formula; symmetry; theory; volume [Å³/atom]; lab value
MnFePdNi5; Amm2; MACE-MPA-0 (machine-learned potential); 12.0; -
Fe3Co2Pt; Cmmm; SevenNet-l3i5 (machine-learned potential); 12.1; -
NbAs2; C2/m; SevenNet-l3i5 (machine-learned potential); 18.5; volume 18.01 Å³/atom (295 K, diffraction)
Co4HfZrGe4; Cmmm; GGA-PBEsol; 14.2; -
hafnium titanate; Pc; GGA-PBE; 10.9; -
Cd2Hg8S8TeSe; Pm; MACE-MPA-0 (machine-learned potential); 28.3; -
B4PN3; P-43m; SCAN; 7.3; -
PtNiGeSi; Pmn21; SevenNet-0 (machine-learned potential); 14.5; -
orthorhombic NaO4Cl; Cmcm; MACE-MPA-0 (machine-learned potential); 14.6; volume 13.58 Å³/atom (diffraction)
Zn3CdTe3Se; R3m; Stillinger-Weber (force field); 28.2; -
ZrTiSi2O8; P1; GGA-PBEsol; 21.4; -
hexagonal YPdAl; P-62m; r²SCAN; 19.9; -
Mo3GeSi5; Cm; PET-OMAD-S (machine-learned potential); 13.5; -
Ge3As4; P-43m; RPBE; 24.9; -
Si5Ge3; P-43m; r²SCAN; 21.1; -
NaLiC2; Imm2; MACE-MPA-0+D3(BJ) (machine-learned potential); 14.6; -